DFT results

Y4B3C13 in #6 / DFT-PBE / net magnetic moment: 0.00 μB per atom
RbVOF3 in #99 / r2SCAN+rVV10 / volume: 15.7 Å³ per atom [lab value: RbVOF3 (Pbam): volume = 15.86 Å³/atom (93 K, diffraction)]
Th3Zr2Pt5Sn5 in #160 / DFT-HSE06 / calculated band gap: 1.05 eV
Zn4N2ICl in #4 / DFT-PBE / net magnetic moment: 0.00 μB per atom
Zr4N3 in I4/mmm / DFT-r2SCAN / volume: 13.8 Å³ per atom
TaMnBe in #38 / DFT-r2SCAN / density: 10.66 g/cm³ / energy above competing phases: 63 meV/atom / cohesive energy: 5.12 eV/atom / states at Fermi level: 0.67 per eV per atom
Li3Zn2ScS5 in #156 / DFT-r2SCAN / net magnetic moment: 0.00 μB per atom
1T-platinum disulphide / DFT-HSE06 / calculated least direct gap: 1.68 eV
MgCoGe2 in #62 / DFT-r2SCAN / formation energy: -0.04 eV per atom
YAlN2 in #129 / DFT-HSE06 / calculated band gap: 0.79 eV
KInSe2 in #140 / r2SCAN+rVV10 / net magnetic moment: 0.00 μB per atom
LaAlSi in P-6m2 / DFT-r2SCAN / bulk modulus: 80 GPa